Computed values

WC predicts that MgZnO2 [Pmmn] (+1.5% biaxial strain in the (100) plane, other dimensions held) has a theoretical lowest direct bandgap of 2.647 eV. Experiment gives MgZnO2 (alloy, P63mc) a band gap of 4.5 eV (film).